Simulation summary

ordered Hf$_{0.25}$Zr$_{0.75}$O$_2$ (P$\bar{4}$m2, no. 115), -3% uniaxial strain along [001]
functional: GW (G₀W₀@PBE)
calculated smallest direct gap: 5.424 eV

Ga$_3$AsSb$_2$ (I$\bar{4}$m2, no. 119)
functional: AM05
volume: 27.2 Å³/atom

SrCeO3 (P3m1), -4.5% biaxial strain in the (0001) plane
functional: DFT-PBE
remark: without LO-TO splitting
highest zone-center phonon frequency: 498 cm-1

InGaSSe (R3m), -0.8% biaxial strain in the (0001) plane
functional: PBE+D3(BJ)
lowest optical phonon at the zone centre (negative if imaginary): 47.82 cm⁻¹

rutile MgF2 (P42/mnm), -0.8% uniaxial strain along [110]
functional: PET-OMAD-S (machine-learned potential)
volume: 10.9 Å³/atom
experiment: unstrained MgF2 (P42/mnm): volume = 10.73 Å³/atom (diffraction)

RuCu (P3m1, no. 156)
functional: MACE-MPA-0 (machine-learned potential)
volume: 13.1 Å³/atom

ordered AlSe$_{0.5}$S$_{0.5}$, isolated sheet, -1.5% biaxial strain in its plane
functional: hybrid DFT (HSE06)
calculated smallest direct gap: 3.548 eV

ordered Cd$_{0.5}$Zn$_{0.5}$S$_{0.5}$Se$_{0.5}$ (Pmm2, no. 25)
functional: DFT-PBEsol
calculated smallest direct gap: 0.906 eV
experiment: Cd0.5Zn0.5S0.5Se0.5 (wurtzite, P63mc): band gap = 2.43 eV (film, 300 K, optical transmission)

SiGe (Cm), +1.6% biaxial strain in the (010) plane, other dimensions held
functional: DFT-PBE
mean distance to the nearest neighbour: 2.431 Å
shortest distance from Si to its first shell of neighbours: 2.399 Å
longest distance from Si to its first shell of neighbours: 2.466 Å

Ruddlesden–Popper Sr$_3$Ti$_2$O$_7$
functional: RPBE
hole mass (harmonic mean over directions): 1.401 m_e

VCo$_3$Si$_8$ (Cmmm, no. 65)
functional: PET-OMat-S (machine-learned potential)
remark: doubtful: it relaxed to a cell whose proportions differ from the given one's by over 8%
bulk modulus: 150 GPa

CuPt-type In$_{0.5}$Ga$_{0.5}$P, -0.75% biaxial strain in the (0001) plane
functional: HSE06@PBE
calculated smallest direct gap: 1.296 eV
experiment: unstrained In0.5Ga0.5P (CuPt-ordered, R3m): band gap = 1.8 eV (298 K, spontaneously ordered sample, approximate value)

Ga2AlP3 (P3m1), +2.4% biaxial strain in the (0001) plane
functional: PBE+D4
calculated smallest direct gap: 1.268 eV

hcp silver, +1% uniaxial strain along [0001]
functional: EAM (force field)
energy relative to the unstrained cell: 0.743 meV/atom
uniaxial stress, positive in tension: 1.384 GPa

Cu4SbAs (P4mm)
functional: PBE+D3(BJ)
calculated band gap: 0.00 eV

ordered Mg$_{0.75}$Zn$_{0.25}$O (C2/m, no. 12), +1% biaxial strain in the (001) plane
functional: DFT-PBE
longest distance from Mg to its first shell of neighbours: 2.153 Å
strain normal to the (001) plane: -0.661 %